Computed values

With PET-MAD-S 1.6+D3(BJ) (machine-learned potential), we obtain for YLuCl2Br4 [C2] (biaxial ε∥ = -0.75%, (001) plane) a cell volume per atom of 32.6 A^3/atom.

Calculations on Cu4Cd2SnSiS2Se6 [Cm] with PBEsol yield a cell volume per atom of 22.2 A^3/atom.

With PET-OMat-S (machine-learned potential), we obtain for tetragonal Mo2B [I4/mcm] (biaxial ε∥ = -0.5%, (001) plane) a cell volume per atom of 12.2 A^3/atom. Experimentally, unstrained Mo2B (I4/mcm) has a volume of 12.15 Å³/atom (diffraction).

With r2SCAN, we obtain for Sr3Au2Fe2O5Se2 [I4/mmm] a cell volume per atom of 16.2 A^3/atom.

With PET-MAD-S 1.6 (machine-learned potential), we obtain for Ba3Y4O9 [R3] (biaxial ε∥ = +2.4%, (0001) plane) a cell volume per atom of 17.7 A^3/atom.

With HSE06, we obtain for Y2ZnSi [P4/mmm] a cell volume per atom of 21.9 A^3/atom.

With rev-vdW-DF2, we obtain for ordered CrSeCl0.5I0.5 [Pmm2] a cell volume per atom of 24.1 A^3/atom.

With PBEsol, we obtain for Ag6Ge2O7 [P21] ([001] axis strained uniaxially by -2%) a cell volume per atom of 14.2 A^3/atom. In the lab, unstrained Ag6Ge2O7 (P21) shows a volume of 14.50 Å³/atom (diffraction).

With r2SCAN, we obtain for RuNiGeSi [P21] a cell volume per atom of 12.7 A^3/atom.

Calculations on CsRb2MnO4 [I-42m] (at 1 GPa) with PET-OMat-S (machine-learned potential) yield a cell volume per atom of 21.9 A^3/atom.

Calculations on SrCaPb [Pnma] with PET-OMat-S (machine-learned potential) yield a cell volume per atom of 36.4 A^3/atom. When it is measured, the volume is 35.84 Å³/atom (diffraction).

With PET-MAD-S 1.6 (machine-learned potential), we obtain for Hf4ZrC4 [I4/m] a cell volume per atom of 13.9 A^3/atom.

Calculations on C14H14N4O4 [P-1] (biaxial ε∥ = +3%, (100) plane) with PET-OMAD-S+D3(BJ) (machine-learned potential) yield a cell volume per atom of 9.1 A^3/atom. As measured, unstrained C14H14N4O4 (P-1) has a volume of 9.93 Å³/atom (298 K, diffraction).

With LDA, we obtain for AgAlO2 [P63/mmc] (biaxial ε∥ = -1.2%, (11-20) plane) a cell volume per atom of 10.5 A^3/atom. Experimentally, unstrained AgAlO2 (P63/mmc) has a volume of 11.09 Å³/atom (diffraction).

Calculations on Zr3PtPdNiAl3 [P-62m] with r2SCAN yield a cell volume per atom of 17.1 A^3/atom.

With r2SCAN, we obtain for LaLiCdAs2 [P3m1] (biaxial ε∥ = +1.5%, (0001) plane) a cell volume per atom of 24.5 A^3/atom.

Calculations on Pt3CuAl3 [R3m] with r2SCAN yield a cell volume per atom of 14.7 A^3/atom.

Calculations on Ga5Sn2 [C2/m] with PBEsol yield a cell volume per atom of 20.5 A^3/atom.

Calculations on TiNi4Pt [F-43m] (at 10 GPa) with PBEsol yield a cell volume per atom of 11.3 A^3/atom.

With PET-OMat-S+D3(BJ) (machine-learned potential), we obtain for n-decane (C10H22) a cell volume per atom of 7.6 A^3/atom. Measurements on it find a volume of 7.93 Å³/atom (150 K, diffraction).

With PBEsol, we obtain for BaAl2ZrO6 [P4/mmm] a cell volume per atom of 10.4 A^3/atom.

Calculations on LiPtNiGa [F-43m] with HSE06 yield a cell volume per atom of 12.5 A^3/atom.

With PET-OMat-S (machine-learned potential), we obtain for Ba2Ge2AsP3 [C2] (+0.8% uniaxial strain along [001]) a cell volume per atom of 27.2 A^3/atom.

Calculations on BaPd2S4 [P21/m] (biaxial ε∥ = +1.6%, (001) plane) with PET-OMat-S (machine-learned potential) yield a cell volume per atom of 23.3 A^3/atom.